First-principles data

compound; symmetry; system; method; remark; ionization energy [eV]; experiment
Mg1 S3 Zn2; R3m; (11-20) slab, 7.7-Å-thick slab; r2SCAN+rVV10; -; 6.51; -
chalcopyrite zinc silicon phosphide; I-42d; (110) slab, 3.8-Å-thick slab; LDA; -; 6.00; -
wurtzite indium nitride; -; (11-20) slab, 3.5-Å-thick slab; PBE; -; 5.45; -
ordered Sc0.5Al0.5N; P4/mmm; (110) slab, 12.9-Å-thick slab; r2SCAN; -; 3.75; -
ordered Ge0.75Si0.25; P3m1; (11-20) slab, 6.0 Å layer with hydrogen surface passivation; r2SCAN; -; 5.21; -
galena (PbS); Fm-3m; (001) surface, 9.0 Å film; PBEsol; -; 4.58; PbS (Fm-3m): ionisation energy 5 eV (photoemission threshold)
Ge1 S4 Sc2; I-4m2; (100) slab, 7.8-Å-thick slab; LDA; -; 4.78; -
wurtzite gallium arsenide; P63mc; (11-20) slab, 8.0-Å-thick slab; HSE06@PBE; -; 5.53; GaAs (phase not stated): ionisation energy 5.47 eV (photothreshold)
Cr1 Na1 Se2; -; slab model of the (11-20) surface, with a thickness of about 8 Å, orientation given in the ordered crystal's own axes; HSE06; -; 5.09; -
molybdenum sulfide selenide; P-3m1; nanosheet, number of layers: 2; PBE; -; 5.80; -
wurtzite tin carbide; P63mc; (10-10) slab, 15.4 Å layer with hydrogen surface passivation; PW91; -; 4.40; -
β-tin nitride; -; (0001) slab, 6.9-Å-thick slab; PBE; -; 5.80; Sn3N4 (Fd-3m): ionisation energy 5.9 eV (film)
Fe1 S1 Sb1; P21/c; (010) slab, 11.7-Å-thick slab; LDA; doubtful; 4.80; -
Ce2 O6 Zr1; P-3m1; (10-10) slab, 13.2-Å-thick slab; PBE; -; 5.37; -
Bi1 Sb1 Sn1 Te4; R3m; nanosheet, number of layers: 2; r2SCAN+rVV10; doubtful; 4.84; -
C1 Ge3 Si2; Cm; (010) slab, 3.6-Å-thick slab; r2SCAN; -; 5.11; -
Ge3 Si2 Sn1; Imm2; (010) slab, 12.1 Å layer with hydrogen surface passivation; LDA; -; 4.02; -
AlBAs2; -; (11-20) film, about 9 Å thick ({110} on the underlying cubic axes), with Sb for the outermost As; WC; -; 4.76; -
antimony selenide; Pnma; nanosheet, number of layers: 3; LDA; -; 5.22; Sb2Se3 (orthorhombic, Pbnm setting, Pnma): ionisation energy 5.13 eV ((100) face, XPS valence band edge and secondary electron cut-off)
ordered In0.5Ga0.5Sb; P3m1; (11-20) slab, 6.8-Å-thick slab; PBEsol+D3; -; 4.95; -
ilmenite potassium metaantimonate; -; (10-11) slab, 18.2-Å-thick slab; PBEsol; -; 4.84; -
alpha-NaS; P-62m; (10-10) surface, 11.1 Å film; HSE06; -; 4.43; -
As1 P1 Si1 Zn1; Cc; (010) slab, 3.9-Å-thick slab; AM05; -; 5.47; -
Cs2 Pd1 Pt2 Se4; Fmmm; (110) slab, 5.7-Å-thick slab; rev-vdW-DF2; doubtful: the cells may differ in a second way, such as a distortion that only some of them made, so their differences needn't come from the stated change; 3.56; -